Computed values

We ran r2SCAN on NbV3Si3Ge [Pm] (remark: doubtful: it includes the strain energy of another functional's geometry) and found that its energy of formation is -0.26 eV per atom.

We ran HSE06@PBE on B20 RuGe [P213] (remark: doubtful: the step to a band edge, which was taken from another method's bands, may not hold here) and found that its calculated smallest direct gap is 0.307 eV. In experiments on it, the band gap is 0.15 eV (B20 cubic, ceramic, electrical resistivity).

We ran LDA on CdMgPF [P6̄m2] and found that its energy of formation is -1.19 eV per atom.

When ordered GaP₀.₂₅As₀.₅Sb₀.₂₅ [R3m] is calculated with PBEsol, the energy of formation is -0.25 eV per atom.

We ran HSE06 on ordered W₀.₇₅Mo₀.₂₅Se₂ [Imm2] and found that its calculated smallest direct gap is 1.736 eV.

We ran PBEsol on ordered Sn₀.₅Ge₀.₅Se₀.₂₅Te₀.₇₅ [Cm] (-2% uniaxial strain along [001]) and found that its calculated smallest direct gap is 0.393 eV.

We ran PBE on tantalum germanide (Ta₅Ge₃) [I4/mcm] (+0.5% biaxial strain in the (001) plane) and found that its density of states within about 0.4 eV of the Fermi level is 0.390 states/eV per atom, its energy relative to the unstrained cell is 0.923 meV/atom and its mean in-plane stress, positive in tension is 1.794 GPa.

When ordered Mg₀.₅Cd₀.₂₅Zn₀.₂₅Te [Pm] is calculated with PET-OMat-S (machine-learned potential), the shear modulus (Hill average) is 13.84 GPa and the Young's modulus (Hill average) is 36.76 GPa.

When TiRuO4 [P-421m] (-1% uniaxial strain along [001]) is calculated with PBE (remark: without LO-TO splitting), the top optical phonon is 700 cm⁻¹.

We ran PET-MAD-S 1.6 (machine-learned potential) on InAuP2 [P-4m2] (remark: doubtful: it relaxed to a cell whose proportions differ from the given one's by over 8%) and found that its volume is 22.9 Å³ per atom.

When zinc blende gallium antimonide [F4̄3m] is calculated with PBE+D3(BJ), the Vickers hardness (empirical estimate) is 4.616 GPa, the longitudinal speed of sound in a polycrystal is 4.083 km/s, the transverse speed of sound in a polycrystal is 2.351 km/s and the elastic Debye temperature is 253.7 K. As measured, it has a Knoop hardness of 450 kgf/mm² (25 g load, orientation-dependent), a longitudinal speed of sound of 4.3 km/s, a transverse speed of sound of 2.52 km/s and a Debye temperature of 267 K (sphalerite, 298 K).

When ordered AlAs₀.₅Sb₀.₅ [P3m1] is calculated with PBEsol, the lattice constant a is 4.176 Å, the lattice constant c is 6.889 Å, the density is 4.000 g/cm³, the mean distance to the nearest neighbour is 2.520 Å, the shortest distance from Sb to its first shell of neighbours is 2.613 Å and the longest distance from Sb to its first shell of neighbours is 2.668 Å.